DFT results

We ran r²SCAN on copper magnesium aluminum selenide (CuMg₂AlSe₄) (I4̄2m) and found that its ΔE_f is -1.09 eV per atom.
When intermetallic NaMgPb (P4/nmm) is calculated with r²SCAN, the ΔE_f is -0.23 eV per atom.
We ran HSE on zinc sulfide (ZnS₂) (Pa3̄) and found that its ΔE_f is -0.49 eV per atom.
When lithium magnesium copper germanide (Li₅Mg₂Cu₄Ge₄) (F4̄3m) is calculated with r2SCAN+rVV10, the ΔE_f is -0.27 eV per atom.
When barium osmium silicide (BaOs₄Si₄) (I4/m) is calculated with r²SCAN, the ΔE_f is -0.45 eV per atom.
We ran r²SCAN on cobalt beryllium boride (CoBe₄B) (R3m) and found that its ΔE_f is -0.22 eV per atom.
When lanthanum scandium oxide (LaScO₃) (Imma) is calculated with r²SCAN, the ΔE_f is -3.82 eV per atom.
We ran r2SCAN+D4 on AuSbSe (Pca2₁) and found that its ΔE_f is -0.15 eV per atom.
We ran BEEF-vdW on intermetallic LiScAu (Cmcm) and found that its ΔE_f is -0.53 eV per atom.
We ran r²SCAN on lanthanum zirconium nitride (LaZrN₂) (Fd3̄m) and found that its ΔE_f is -1.74 eV per atom.
When lithium copper zinc silicide (Li₁₉Cu₂Zn₃Si₈) (P4̄) is calculated with r²SCAN, the ΔE_f is -0.27 eV per atom.
When potassium bismuth indium sulfide (K₃Bi₂InS₆) (R3̄m) is calculated with r2SCAN+rVV10, the ΔE_f is -1.00 eV per atom.
We ran r²SCAN on cesium bismuth antimonide (Cs₂BiSb) (P2₁2₁2₁) and found that its ΔE_f is -0.57 eV per atom.
When silver cadmium silicide (Ag₅CdSi) (P4/mmm) is calculated with r²SCAN, the ΔE_f is 0.09 eV per atom.
We ran r²SCAN on Se₂Si (I4̄2d) and found that its ΔE_f is -0.51 eV per atom. As measured, Se2Si (Ibam) has a formation enthalpy of -180 kJ/mol (298 K, thermochemical tables).
We ran r²SCAN on calcium lanthanum oxide (Ca₃LaO₄) (R3̄m) and found that its ΔE_f is -3.13 eV per atom.
When CaTaNbO4 (Pma2) is calculated with r²SCAN, the ΔE_f is -2.92 eV per atom.
When yttrium nickel boride (Y₃Ni₂B₆) (Immm) is calculated with r²SCAN, the ΔE_f is -0.55 eV per atom.
When thallium barium oxide (Tl₂BaO₄) (I4/m) is calculated with r2SCANh, the ΔE_f is -1.27 eV per atom.
When HfZrTa2O9 (C2/m) is calculated with HSE, the ΔE_f is -3.21 eV per atom.
When AgCuO2 (C2/m) is calculated with r2SCAN+U, the ΔE_f is -0.47 eV per atom.
We ran r2SCANh on zinc tantalum oxide (ZnTa₂O₆) (Pbcn) and found that its ΔE_f is -2.81 eV per atom.
When intermetallic MoIr (P6̄m2) is calculated with r²SCAN, the ΔE_f is -0.20 eV per atom.
When intermetallic Fe₂Ga (P3̄m1) is calculated with r²SCAN, the ΔE_f is -0.12 eV per atom.